Calculated properties

Compound; Symmetry; Functional; Remark; Result; experiment
BaNi2Sn2O7; I4/mmm, tetragonal; HSE06 hybrid DFT; -; "calculated least direct gap 3.03 eV; calculated band gap with spin-orbit coupling 2.99 eV"; -
BaTeO4; P21/c; GW (G0W0 from r²SCAN); -; "calculated least direct gap 5.15 eV; quasiparticle weight at valence top 0.77; quasiparticle weight at conduction bottom 0.83; calculated band gap with spin-orbit coupling 5.15 eV; calculated least direct gap with spin-orbit coupling 5.15 eV"; -
BaZn3(CO3)4; R32, rhombohedral; r2SCAN meta-GGA; -; calculated least direct gap 4.69 eV; -
C16H19FO; P2_1, monoclinic; r²SCAN+rVV10; -; calculated least direct gap 3.78 eV; -
MgTiN2; Pnma, orthorhombic; HSE06 hybrid DFT; -; "calculated least direct gap 1.65 eV; calculated band gap with spin-orbit coupling 1.65 eV"; -
Cd2TeSe; P-4m2, tetragonal; HSE06 hybrid DFT; -; "calculated least direct gap 1.35 eV; calculated band gap with spin-orbit coupling 1.11 eV; calculated least direct gap with spin-orbit coupling 1.11 eV"; -
C14H10ClN3Pt; C2/c; HSE06 hybrid DFT; -; "calculated least direct gap 2.64 eV; calculated band gap with spin-orbit coupling 2.60 eV; calculated least direct gap with spin-orbit coupling 2.63 eV"; -
K2Mn(SeO4)2·2H2O; P-1, triclinic; HSE06 hybrid DFT; -; calculated least direct gap 4.22 eV; -
AgSb2O6; C2/m, monoclinic; HSE06 hybrid DFT; -; calculated least direct gap 1.83 eV; -
NaLiPuCl6; P-31c, trigonal; HSE06 hybrid DFT; -; calculated least direct gap 2.78 eV; -
CaLa3Mn4O10; Pc, monoclinic; HSE06 hybrid DFT; -; calculated least direct gap 2.01 eV; -
BaEu2CoO5; Immm; HSE06 hybrid DFT; -; calculated least direct gap 1.02 eV; -
Li3Mg2MoO6; C2/m, monoclinic; r²SCAN+U; -; calculated least direct gap 1.59 eV; -
Rb2ZrCl4F2; C2/m, monoclinic; HSE06 hybrid DFT; -; "calculated least direct gap 5.14 eV; calculated band gap with spin-orbit coupling 5.09 eV"; -
Ba2InIrO6; Fm-3m, cubic; HSE06 hybrid DFT; -; calculated least direct gap 1.29 eV; -
C32H28Cl2CuN4O2; P-1, triclinic; HSE06 hybrid DFT; -; calculated least direct gap 2.52 eV; -
KMgNpCl6; P-31c; HSE06 hybrid DFT; -; calculated least direct gap 3.98 eV; -
Fr2NaBi; P63/mmc; r²SCAN+rVV10; -; "calculated least direct gap 0.19 eV; calculated band gap with spin-orbit coupling 0.00 eV"; -
CsRb2LaF6; C2/m, monoclinic; r2SCAN meta-GGA; -; calculated least direct gap 6.38 eV; -
RbGeCl3; P2_1/m, monoclinic; r²SCAN+rVV10; -; calculated least direct gap 3.99 eV; optical gap 3.9 eV (powder, UV-visible absorption edge)
K2Tl2SnBr6; C2/m, monoclinic; HSE06 hybrid DFT; -; "calculated least direct gap 3.22 eV; calculated band gap with spin-orbit coupling 2.91 eV; calculated least direct gap with spin-orbit coupling 2.99 eV"; -
FrCuGaF6; Imma; HSE06 hybrid DFT; -; "calculated least direct gap 4.58 eV; calculated band gap with spin-orbit coupling 4.52 eV"; -
NaCaAlCl6; P312; HSE06 hybrid DFT; -; "calculated least direct gap 5.93 eV; calculated band gap with spin-orbit coupling 5.92 eV"; -
Rb3NdV2O8; P-3m1; HSE06 hybrid DFT; 4f levels left out; calculated least direct gap 5.06 eV; -